DFT results

HSE06 predicts that tetragonal CaNiN (#131) has a wavenumber of the lowest-lying optical phonon at the Brillouin zone centre (negative if imaginary) of 118.5 cm-1.
PET-OMAD-S (machine-learned potential) gives hexagonal RbBeSb (#187) a Hill-averaged shear modulus GH of 24.16 GPa, an aggregate Young's modulus Y (VRH) of 57.84 GPa, a second-order elastic constant C11 of 91.10 GPa, a second-order elastic constant C12 of 19.40 GPa, a second-order elastic constant C13 of 7.58 GPa and a second-order elastic constant C33 of 50.49 GPa.
mBEEF predicts that monoclinic Ba2Cu2Cd2S5 (#12) has a calculated min. direct gap of 1.699 eV. When it is measured, the band gap is 2.21 eV (UV-vis diffuse reflectance).
PBEsol predicts that monoclinic ordered CsCuTe0.75Se0.25 (#8) (-1.5% [100] uniaxial strain) (remark: without LO-TO splitting) has an ω_max(Γ) of 311 cm-1.
r2SCAN+D3(BJ) gives Ruddlesden-Popper K3Zn2F7 ((100) plane strained biaxially by +1.6%) a calculated band gap of 4.82 eV.
RS-DDH predicts that orthorhombic GaS (#58) has a calculated band gap of 2.80 eV. In experiments on GaS (P63/mmc), the band gap is 2.5 eV.
MACE-MPA-0 (machine-learned potential) predicts that tetragonal Au2ZnSiS4 (#82) has a cell volume per atom of 21.0 Å³/atom.
HSE06 predicts that TiMo5Al2C4 (P3m1) (on the lattice of TiNb5Al2C4) has a calculated band gap of 0.00 eV.
HSE06 gives tetragonal ordered Sc0.75Al0.25N (#139) (P = 10 GPa) a calculated min. direct gap of 1.321 eV.
LDA gives rhombohedral ordered Mg0.25Zn0.75O (#166) (P = 4 GPa) a cell volume per atom of 9.1 Å³/atom.
PBEsol+SOC gives cubic Co2FeAl (#225) (-2.4% [001] uniaxial strain) a magnetic moment of 1.23 μB per atom. When unstrained Co2FeAl (Fm-3m) is measured, the saturation moment per atom is 1.175 μB (polycrystal, 10 K, M-H loop).
r²SCAN gives cubic VRuAuZn (#216) a calculated band gap of 0.00 eV.
PBEsol predicts that cubic ordered SrSe0.75S0.25 (#221) has a polycrystalline P-wave velocity of 4.452 km s⁻¹, a transverse acoustic velocity vT in polycrystalline form of 2.622 km s⁻¹ and an elastic Debye temperature θD of 281.3 K.
LDA predicts that Y3BiO2S4 (Cm) has a cell volume per atom of 18.9 Å³/atom.
PBEsol gives monoclinic ordered Sc3Al0.5Ga0.5Si2 (#12) a cell volume per atom of 18.2 Å³/atom.
r²SCAN predicts that rhombohedral Zr2NbMo3 (#166) has a ρab (phonon-limited, 300 K) of 15.44 μΩ·cm, a c-axis ρe-ph at 300 K of 18.80 μΩ·cm, a total EPC strength λ of 0.310 and an electron MFP at 300 K of 8.409 nm.
PET-MAD-S 1.6 (machine-learned potential) predicts that Nb3Au (Pm-3n) (+1% biaxial strain in the (110) plane) has a cell volume per atom of 17.9 Å³/atom. In experiments on unstrained Nb3Au (Pm-3n), the volume is 17.73 Å³/atom (diffraction).
PBEsol gives cubic ordered GaP0.75Sb0.25 (#215) (remark: without LO-TO splitting) an ω_max(Γ) of 336 cm-1.
HSE06 gives Cu3N (Pm-3m) a cell volume per atom of 13.9 Å³/atom. In experiments on it, the volume is 13.87 Å³/atom (diffraction).
HSE06 gives InNi2Sn (P4/mmm) a DOS within ~0.2 eV of EF of 0.214 states/eV per atom, a ⟨vF⟩ of 10.20 10⁵ m/s, a Hill-averaged shear modulus GH of 37.89 GPa, an aggregate Young's modulus Y (VRH) of 103.6 GPa, a second-order elastic constant C11 of 184.4 GPa and a second-order elastic constant C12 of 90.61 GPa.
PET-OMAD-S (machine-learned potential) predicts that Pt2AsP3 (P21) has an enthalpy of formation of -0.70 eV/atom.
PET-OMAD-S+D3(BJ) (machine-learned potential) predicts that tetragonal ordered SrGe0.5Si0.5N2 (#82) has a second-order elastic constant C44 of 73.25 GPa, a VRH Poisson's ratio of 0.291, a polycrystalline P-wave velocity of 6.380 km s⁻¹, a transverse acoustic velocity vT in polycrystalline form of 3.466 km s⁻¹ and an elastic Debye temperature θD of 487.0 K.
PET-OMat-S (machine-learned potential) predicts that trigonal HfFeS2 (#162) (remark: not the ground state) has an enthalpy of formation of -0.83 eV/atom.
HSE06 gives hexagonal LiVTe2 (#194) ((0001) plane strained biaxially by +1%) a calculated band gap of 0.53 eV.